Calculated properties

compound  space group  system  theory  computed band gap [eV]  measured
NbTa₅C₆  P-6, no. 174  at 3 gigapascals  DFT-LDA  0.0  -
zinc-blende Si₀.₅Ge₀.₅  -  +2.4% equibiaxial strain in (110)  HSEsol  0.9  Si0.5Ge0.5 (alloy, amorphous): optical gap 1.45 eV (film, hydrogenated a-Si,Ge:H, about 50 at.% Ge, glow discharge, Tauc plot)
zirconium diphosphide (ZrP₂)  P6/mmm, no. 191  lattice parameters set to YP₂ values  DFT-LDA  0.0  -
ordered ScGa₀.₅Al₀.₅O₃  R3, no. 146  (0001) biaxial strain, ε_∥ = +3%, ε_⊥ = 0  HSEsol  6.0  -
titanium orthosilicate (TiSiO₄)  Cmmm, no. 65  -1.5% equibiaxial strain in (001)  B3LYP  3.0  -
thallium tetrafluoroaluminate (TlAlF₄)  I4/mcm, no. 140  +0.75% equibiaxial strain in (110)  HSE06@PBE  5.3  -
β1-AlCu₃  -  -  WC  0.0  -
TiMoC  R3m  -  WC  0.0  -
Ni₃CoSi₈  Pmmm, no. 47  +0.75% equibiaxial strain in (001)  vdW-DF2  0.0  -
B₂NAs  P-6m2, no. 187  lattice parameters set to B₂NP values  DFT-LDA  0.2  -
ordered Sr₀.₅Ca₀.₅TiO₃  I-42m, no. 121  (001) biaxial strain, ε_∥ = -4.5%, ε_⊥ = 0  optB88-vdW  2.4  -
TiNbSr₂O₆  P4/mmm, no. 123  under uniaxial strain of +1.6% in the [001] direction, other dimensions fixed  GGA-PBE  0.0  -
PbHfSr₂O₆  Fm-3m, no. 225  at 3 gigapascals  mBJ  4.1  -
Ta₂BaLi₂O₇  I4/mmm, no. 139  under uniaxial strain of -0.75% in the [110] direction  PBE0@PBE  4.7  -
tantalum(V) oxide (Ta₂O₅)  Cmmm, no. 65  -  GLLB-SC  4.5  Ta2O5 (phase not stated): band gap 3.9 eV
Ga3Al5N8  Pm  -  HSE  4.6  -
Ti2IrPdSi4  Pm  -  GGA-PBE  0.0  -
ordered PtNiSi₀.₅Ge₁.₅  Pm, no. 6  -1.5% equibiaxial strain in (001)  GGA-PBE  0.0  -
AlB₃N₄  Imm2, no. 44  at 1 gigapascals  PBE+D3(BJ)  2.1  -
ZrCaO₂Se  P4/mmm, no. 123  -  GW (G₀W₀@LDA)  3.1  -
dimagnesium silicate (Mg₂SiO₄)  Pbam, no. 55  at 7.5 gigapascals  SCAN  5.8  Mg2SiO4 (Pnma) at ambient pressure: optical gap 8.4 eV (optical absorption and reflectivity)
ordered Sc₀.₅Ga₀.₂₅Al₀.₂₅N  Cm, no. 8  -1.5% equibiaxial strain in (001)  PW91  1.1  -
MnSb2F12  -  sheet, +0.75% uniaxial strain in its plane, at right angles to a shortest lattice vector  GGA-PBEsol  1.7  -
barium nickel tetrafluoride (BaNiF₄)  Cmc2₁, no. 36  under uniaxial strain of +1.5% in the [100] direction, other dimensions fixed  vdW-DF  1.1  -